{"formula": "orthorhombic Fr4AuBr3", "sg": "Cmmm", "xc": "r2SCANh", "theoretical minimum direct energy gap [eV]": 4.059}
{"formula": "monoclinic InGa2PSb2", "sg": "Cm", "case": "on the lattice of InGa2AsSb2", "xc": "HSE", "theoretical minimum direct energy gap [eV]": 0.260}
{"formula": "orthorhombic KLi2P", "sg": "Pmmn", "xc": "HSEsol", "theoretical minimum direct energy gap [eV]": 1.692}
{"formula": "ZnBeSe2", "sg": "I-42d", "case": "+1.5% shear strain between [110] and [001]", "xc": "DD-r2SCANH", "theoretical minimum direct energy gap [eV]": 4.034}
{"formula": "orthorhombic Nb2O5", "sg": "Fdd2", "xc": "mBEEF", "theoretical minimum direct energy gap [eV]": 4.446, "lab value": "Nb2O5 (orthorhombic, Pbam): band gap 3.5 eV"}
{"formula": "rhombohedral Pb3Bi2Se6", "sg": "R-3m", "xc": "GGA-PBEsol", "theoretical minimum direct energy gap [eV]": 0.433}
{"formula": "tetragonal CsNaCdS2", "sg": "I-4m2", "xc": "PBEsol0", "theoretical minimum direct energy gap [eV]": 3.373}
{"formula": "trigonal Y2O2Se", "sg": "P-3m1", "xc": "HSE", "theoretical minimum direct energy gap [eV]": 3.432}
{"formula": "MgCd4S2Se3", "sg": "R3m", "case": "-1.5% uniaxial strain along [0001]", "xc": "GGA-PBEsol", "theoretical minimum direct energy gap [eV]": 0.838}
{"formula": "tetragonal BaAg2SiSe4", "sg": "I-42m", "case": "+1.5% biaxial strain in the (001) plane", "xc": "HSE", "theoretical minimum direct energy gap [eV]": 1.944, "ΔE vs. the undeformed cell [meV atom⁻¹]": 2.659, "average in-plane normal stress (+ tensile, − compressive) [GPa]": 1.081}
{"formula": "trigonal Cd5HgS4Te2", "sg": "P3m1", "xc": "HSE", "theoretical minimum direct energy gap [eV]": 0.427}
{"formula": "rhombohedral KNa2Au3SbP", "sg": "R3m", "case": "+1.6% biaxial strain in the (0001) plane, other dimensions held", "xc": "GGA-PBEsol", "theoretical minimum direct energy gap [eV]": 0.484}
{"formula": "rhombohedral MgAgCl3", "sg": "R-3", "xc": "GGA-PBEsol", "theoretical minimum direct energy gap [eV]": 3.002}
{"formula": "Lu2TiO5", "sg": "C2/c", "xc": "r2SCAN+rVV10", "theoretical minimum direct energy gap [eV]": 3.422}
{"formula": "Na2PbOTe", "sg": "P4/mmm", "xc": "evGW0@r2SCAN", "theoretical minimum direct energy gap [eV]": 0.268, "median photon energy of the optical transitions [eV]": 2.422}
{"formula": "monoclinic Cu2Ga2Se3S", "sg": "C2", "case": "at 4 GPa", "xc": "GGA-PBEsol", "theoretical minimum direct energy gap [eV]": 0.512, "lab value": "CuGaS0.5Se1.5 (alloy, I-42d) at ambient pressure: band gap 1.87 eV (experimental value quoted from Samanta)"}